Calculated properties

Crystal	Space group	Case	Functional	Result	observed
CdI2-type GeS₂	-	scheme: MBD-FI, parts: layers	HSE06+MBD-FI	HSE06+MBD-FI exfoliation energy 11.2 meV/Å^2	-
scheelite ZrGeO₄	-	-	r²SCAN	shear modulus G 98 GPa; Young's modulus E 256 GPa	-
Pt₃₃Te₃₁	R3m	-	r²SCAN+rVV10	incompressibility 74 GPa	-
RhPt₂(103) surface	I4/mmm	-	r²SCAN+rVV10	work function 5.52 eV	-
Ca₂AsI	R-3m	-	r²SCAN+rVV10	total magnetic moment per atom 0.00 μB/atom	-
GaAsO4	Pnma	-	HSE	computed minimum direct band gap 4.74 eV; bandgap calculated with spin–orbit coupling (SOC) 4.65 eV; density ρ 5.05 g/cm³; E_hull (compound itself excluded from the hull) 49 meV per atom	GaAsO4 (hexagonal, P3121): density = 4.2 g/cm³
quadruple perovskite LaCu₃Fe₄O₁₂	-	-	r²SCAN+U	incompressibility 206 GPa	bulk modulus = 133 GPa (volume against hydrostatic pressure)
Ba₂AcSF₅	P4/nmm	-	r²SCAN	cell volume per atom 20.1 Å3/atom	-
Zn₁₆PdTi₁₅O₄₈	R3	-	r²SCANh	cell volume per atom 10.2 Å3/atom	-
NaCl-type MgSe	-	-	r²SCAN	hydrogenic donor binding energy 17.8 meV; effective Bohr radius of a hydrogenic donor 23.6 Å; ε_static (point-charge screening) 16.9	-
Yb₄ZrN₄	C2/m	-	r²SCAN	formation energy from the elements -1.57 eV per atom	-
PbThCl6	P-31c	-	r²SCAN+rVV10	cell volume per atom 31.1 Å3/atom	-
ZnBe3Te4	Pmn21	-	r²SCAN	incompressibility 56 GPa	-
GaTaO₄(100) surface	I4₁md	-	r²SCAN	ionization potential (IP) 8.08 eV	-
TiCoGa₄Ge(102) surface	P4/mmm	spin polarisation off	r²SCAN	work function 4.34 eV	-
rock-salt BaS	Fm-3m	-	HSE	total magnetic moment per atom 0.00 μB/atom	-
NiSnO₃	R-3	-	r²SCAN+U	total magnetic moment per atom 0.00 μB/atom	-
PtTi₈As₄Te₈	R-3m	-	r²SCAN	total magnetic moment per atom 0.00 μB/atom	-
ZrP₂(20-3) surface	C2/m	-	r²SCAN	work function 4.06 eV	-
BaIr₂B₂	I4/mmm	-	r²SCAN	density ρ 10.16 g/cm³; E_hull (compound itself excluded from the hull) -32 meV per atom; cohesive energy per atom 6.34 eV per atom; DOS at E_F 0.23 per eV per atom	-
CdZn3Te4	I-42m	-	r²SCAN	cell volume per atom 30.1 Å3/atom	-
CuPt-ordered Ga₂AsP(01-18) surface	R3m	-	r²SCAN	surface energy per unit area 0.80 J m⁻²	-
LiMgAlSi₃As₆	P2₁	-	r²SCAN	cell volume per atom 22.2 Å3/atom	-
CsThIr₃Ge₃	P4/nmm	-	r²SCAN+rVV10	formation energy from the elements -0.61 eV per atom	-